DFT results

* trigonal AgGeIO6 in P312, no. 149: r2SCAN+rVV10 average volume per atom 13 Å3/atom
* MoSi2-type PdTi2 in I4/mmm, no. 139: r2SCAN+rVV10 average volume per atom 16 Å3/atom [measured: volume = 16.00 Å³/atom (diffraction)]